Computed values

sodium lead oxide Na$_{2}$PbO$_{3}$ (C2/m, no. 12)
functional: r2SCAN meta-GGA
mean atomic volume: 13.0 Å³ per atom

Zn(OH)F (Pnma)
functional: r²SCAN+rVV10
mean atomic volume: 9.2 Å³ per atom
experiment: volume = 9.38 Å³/atom (diffraction)

LiBH$_{4}$ (Cc, no. 9)
functional: r2SCAN meta-GGA
mean atomic volume: 8.2 Å³ per atom

barium tin sulfide Ba$_{3}$SnS$_{4}$ (R3m, no. 160)
functional: r²SCAN+rVV10
mean atomic volume: 31.4 Å³ per atom